First-principles data

When In5Al3N4Sb4 (space group R3m) is calculated with HISS+SOC, the theoretical electronic band gap is 0.00 eV.
When intermetallic Ta7Pt (space group I4/mmm, #139) is calculated with MS1, the theoretical electronic band gap is 0.00 eV.
When sodium barium mercury antimonide (NaBaHgSb) (space group F-43m, #216) is calculated with PBEsol+D3, the theoretical electronic band gap is 0.74 eV.
When hafnium cobalt zinc germanide (Hf2CoZnGe2) (space group P3m1, #156) is calculated with HSE06, the theoretical electronic band gap is 0.00 eV.
We ran DD-RSH-CAM on K2CdSiTe4 (space group I-42m, #121) and found that its theoretical electronic band gap is 2.24 eV.
When FeOCl-type ZrNCl is calculated with HSE06+D3(BJ), the theoretical electronic band gap is 2.93 eV. Measurements on ZrNCl (R-3m) find a band gap of 3.0 eV.
When BaSiF6 (space group Fm-3m, #225) (+3% (001) biaxial strain) is calculated with r2SCAN+D3(BJ), the theoretical electronic band gap is 7.51 eV.
When FeNi2Te4 (space group C2/m) (+2% biaxial strain in the (001) plane) is calculated with r2SCAN, the theoretical electronic band gap is 0.00 eV.
We ran r2SCAN on Zn2LaSi2 (space group P4/mmm) (on the lattice of Mg2LaSi2) and found that its theoretical electronic band gap is 0.00 eV.
When zinc-blende SiGe (space group F-43m, #216) (under biaxial strain of +2.4% in the (110) plane, other dimensions fixed) is calculated with r2SCAN, the theoretical electronic band gap is 0.68 eV. Experimentally, Si0.5Ge0.5 (alloy, amorphous) has an optical gap of 1.43 eV (film, hydrogenated a-Si,Ge:H, about 50 at.% Ge, magnetron sputtered, Tauc plot).
We ran HSE06 on AgTl3As2Se2 (space group P-4m2, #115) and found that its theoretical electronic band gap is 0.00 eV.
We ran rVV10 on LiMn3S4F2 (space group P-3m1, #164) and found that its theoretical electronic band gap is 0.00 eV.
When calcium magnesium sulfide (CaMgS2) (space group R-3m, #166) is calculated with GLLB-SC, the theoretical electronic band gap is 5.04 eV.
We ran HSE06 on wurtzite GaAs (space group P63mc, #186) (under biaxial strain of -1.5% in the (11-20) plane, other dimensions fixed) and found that its theoretical electronic band gap is 1.43 eV. As measured, unstrained GaAs (phase not stated) has a band gap of 1.43 eV (near room temperature).
When cesium magnesium bromide (CsMgBr3) (space group P63/mmc, #194) is calculated with rSCAN, the theoretical electronic band gap is 4.80 eV.
When Mn4CP (space group I422, #97) (using the Mn4BC cell parameters) is calculated with HSE06, the theoretical electronic band gap is 0.00 eV.